Simulation summary

When LiH2I (space group #11) is calculated with HSE06+D3(BJ), the calculated band gap is 5.79 eV. When D019 V3Sn (biaxially strained by -1% in the (0001) plane) is calculated with MS2, the calculated band gap is 0.00 eV. Experimentally, unstrained V3Sn (Pm-3n) has a band gap of 0 eV (a metal, no gap).